Computed values

Al3InAsSb3 (space group #8); DFT (PBEsol) (remark: doubtful); static permittivity: 14.7
Sc3GaAl2N6 (space group Cm); DFT (PBEsol); static permittivity: 14.2
ordered Mg0.75Hg0.25Se (space group #215); DFT (PBEsol); static permittivity: 9.8
potassium indium chloride KInCl3 (space group #146); DFT (PBEsol); static permittivity: 10.0
Mg2Cd2Zn2Se5S (space group #5); DFT (PBEsol) (remark: doubtful); static permittivity: 9.4
CsRbAuP (space group Ama2); DFT (PBEsol) (remark: doubtful); static permittivity: 14.6
zinc-blende AlP (space group F-43m); r2SCAN meta-GGA; static permittivity: 9.5 [measured: static permittivity = 9.8 (compilation)]
Mg2SnSiN4 (space group #17); DFT (PBEsol); static permittivity: 9.7